DFT results

| formula | symmetry | system | theory | volume [Å³ per atom] | measured |
|---|---|---|---|---|---|
| L12 VRh3 | - | -0.75% uniaxial strain along [111] | rev-vdW-DF2 | 13.5 | unstrained VRh3 (Pm-3m): volume = 13.55 Å³/atom (diffraction) |
| As3 K1 | I4/mcm, No. 140 | - | DFT-LDA | 28.5 | - |